Calculated properties

Within DFT (r2SCAN), tetragonal InCd₂CuS₄ [I4̄2m] is found to have a net magnetic moment μ of 0.00 Bohr magnetons per atom.

spinel TiS₂ was studied in DFT (r2SCAN), where its volume equals 19.7 Å³/atom. In the lab, TiS2 (C2/m) shows a volume of 39.12 Å³/atom (diffraction).

Within DFT (r2SCAN), rhombohedral Nd₆SbO₁₂ [R3̄] is found to have a volume of 15.3 Å³/atom.

Within DFT (r2SCAN), monoclinic Y₃C₂ [C2/m] is found to have a density of 4.70 g/cm³, an energy above the lowest-energy combination of other phases of 21 meV/atom, a crystal binding energy relative to isolated atoms of 5.94 eV per atom and a DOS(EF) of 0.03 per eV per atom.

Within DFT (r2SCAN), cubic Ni₄ThDy [F4̄3m] (remark: 4f moments left out) is found to have a net magnetic moment μ of 0.00 Bohr magnetons per atom.

Within DFT (r2SCAN), orthorhombic Ir₂Ca₃Ge₃ [Cmcm] is found to have an enthalpy of formation of -0.75 eV per atom.

Within DFT (r2SCAN), LuAl [Pbcm] is found to have an enthalpy of formation of -0.44 eV per atom.

Within DFT (r2SCAN), orthorhombic ZnSc₂N [Cmcm] is found to have a net magnetic moment μ of 0.00 Bohr magnetons per atom.

The (100) face of cubic InPdTi₆ [Pm3̄] was studied in DFT (r2SCAN), where its surface energy equals 1.85 J/m².

orthorhombic CaS₂H₂ [Pnnm] was studied in diffusion Monte Carlo on cohesion (with LDA's fixed nodes), where its cohesive energy E_coh from diffusion quantum Monte Carlo equals 3.59 eV per atom.

Within r²SCAN+rVV10, the (001) face of Ruddlesden-Popper SnBa₂O₄ is found to have a surface energy of 0.70 J/m².

Within DFT (r2SCAN), the (213̄1) face of hexagonal Ti₂Zr [P6/mmm] is found to have a work function Φ of 3.40 eV.